Simulation summary

We ran AM05 on HfNiSi4Ti2 [#6] (remark: doubtful: it relaxed to a cell whose proportions differ from the given one's by over 8%) and found that its average volume per atom is 14.6 Å^3/atom.

When BrCdCl3K2 [#8] is calculated with LAK (remark: doubtful: it includes the strain energy of another functional's geometry), the formation energy from the elements is -1.91 eV atom⁻¹.

When AlGaInSb3 [#9] is calculated with evGW@r2SCAN, the computed band gap Eg is 1.25 eV.

When Ru2Sb2Y [#139] is calculated with HSE, the C33 is 220.4 GPa, the C44 is 46.03 GPa, the Voigt-Reuss-Hill Poisson ratio ν_VRH is 0.323, the longitudinal acoustic velocity (polycrystalline average) is 4.930 km s⁻¹, the polycrystalline transverse sound velocity is 2.524 km s⁻¹ and the θD^el is 306.9 K.

When EuGe2Ir [#166] is calculated with GGA-PBEsol, the average volume per atom is 19.1 Å^3/atom.

When MgTe [#156] is calculated with GW (G0W0@PBE), the computed direct band gap is 3.622 eV. In experiments on MgTe (F-43m), the band gap is 3.5 eV (quoted in the Experimental column of Table 1).

When AlB8Cd2Ta [#191] is calculated with HSE, the lowest q = 0 optical phonon frequency ν_opt (minus sign if imaginary) is -58.05 1/cm.

When SnZr2 [#139] is calculated with PET-OMAD-S (machine-learned potential), the C44 is 67.55 GPa and the Voigt-Reuss-Hill Poisson ratio ν_VRH is 0.376.

We ran revPBE0 on Bi2O6Ra [#162] and found that its computed band gap Eg is 3.40 eV.

When O12Sc6W [#148] (shear strain of +5.4% between the [1-100] and [0001] directions) is calculated with r²SCAN, the computed direct band gap is 3.684 eV.

When ordered RbTa0.75Nb0.25O3 [#229] is calculated with SevenNet-0 (machine-learned potential) (remark: without LO-TO splitting), the highest optical phonon frequency at Γ is 811 1/cm.

When ordered In0.2Ga0.8P0.8Sb0.2 [#160] is calculated with r²SCAN, the computed direct band gap is 0.202 eV.

When AsAu3 [#221] is calculated with GGA-PBEsol, the formation energy from the elements is 0.51 eV atom⁻¹.

When BeSTeZn [#160] (+1.6% strain along [0001], no Poisson relaxation) is calculated with r²SCAN, the average nearest-neighbour interatomic distance is 2.363 Å, the distance from tellurium to the closest atom in its first coordination shell is 2.460 Å and the longest Te–neighbour distance in the first coordination sphere is 2.548 Å.

We ran GGA-PBEsol on As2Ba2Mg2O [#139] and found that its C33 is 66.18 GPa, its C44 is 20.93 GPa, its Voigt-Reuss-Hill Poisson ratio ν_VRH is 0.212, its longitudinal acoustic velocity (polycrystalline average) is 4.148 km s⁻¹, its polycrystalline transverse sound velocity is 2.506 km s⁻¹ and its θD^el is 289.7 K.

We ran HSE on ordered LiAlS0.5Se1.5 [#5] and found that its computed band gap Eg is 4.05 eV.

We ran HSE06+D3(BJ) on In6S2SeTe3 [#1] and found that its bulk elastic modulus is 35 GPa.

We ran MACE-MPA-0 (machine-learned potential) on InS2Sb [#123] and found that its lowest q = 0 optical phonon frequency ν_opt (minus sign if imaginary) is -138.7 1/cm.

When H2Hg2O3 [#164] (lattice fixed to that of H2Cd2O3) is calculated with r2SCAN+D3(BJ), the DOS near EF (about ±0.2 eV) is 0.204 states/eV per atom.

We ran GGA-PBEsol on Zr3IrCu2Zn3 [P-62m] and found that its computed band gap Eg is 0.00 eV.

We ran r²SCAN on AlGaN3Sc [#107] (remark: doubtful) and found that its me* is 0.31 m_0.

When PtTe2Ti6 [#189] is calculated with PET-OMat-S (machine-learned potential), the modulus of rigidity (Hill average) is 45.74 GPa, the Hill Young's modulus EH is 121.6 GPa, the C11 is 187.6 GPa, the C12 is 96.36 GPa, the C13 is 90.66 GPa and the C33 is 147.1 GPa.

When ordered W0.5Mo0.5Ge0.25Si1.75 [#99] is calculated with GGA-PBEsol, the formation energy from the elements is -0.47 eV atom⁻¹.

When H4CuO2Br2 [C2/m] is calculated with GGA-PBEsol (remark: not the ground state), the average volume per atom is 15.1 Å^3/atom.

We ran GAM on In3Al2P2Sb3 [R3m] (-1.5% biaxial strain in the (0001) plane) and found that its average volume per atom is 29.7 Å^3/atom.

We ran LAK on AsCaCdPSr [#36] (remark: doubtful: it includes the strain energy of another functional's geometry) and found that its formation energy from the elements is -1.05 eV atom⁻¹.

We ran r²SCAN on HfIrAg2 [P4/mmm] and found that its calculated density is 14.17 g/cm³, its average nearest-neighbour interatomic distance is 2.707 Å, its lattice constant a is 3.828 Å, its unit cell dimension c is 4.690 Å and its mean bond length between the Ag site and its 12 nearest neighbours is 2.920 Å.

We ran GGA-PBEsol on AlPt4Ti [#65] (+3% biaxial strain parallel to (001), zero out-of-plane strain) and found that its lowest q = 0 optical phonon frequency ν_opt (minus sign if imaginary) is 45.66 1/cm.

We ran GGA-PBEsol on ordered Mg0.5Cd0.25Zn0.25Te0.25Se0.75 [#25] and found that its average volume per atom is 27.2 Å^3/atom.

When GaGd3O [#221] is calculated with HSE (remark: not the ground state), the average volume per atom is 21.8 Å^3/atom.

When MgZr3 [#139] (-0.75% biaxial strain parallel to (001)) is calculated with r²SCAN (remark: doubtful: the average over energy may be far from the value at the Fermi level itself, and can even change the other way), the DOS near EF (about ±0.2 eV) is 0.773 states/eV per atom.

We ran r²SCAN on ordered Sn0.25Si0.75 [#44] (under uniaxial strain of +1.6% in the [001] direction) and found that its average volume per atom is 23.6 Å^3/atom.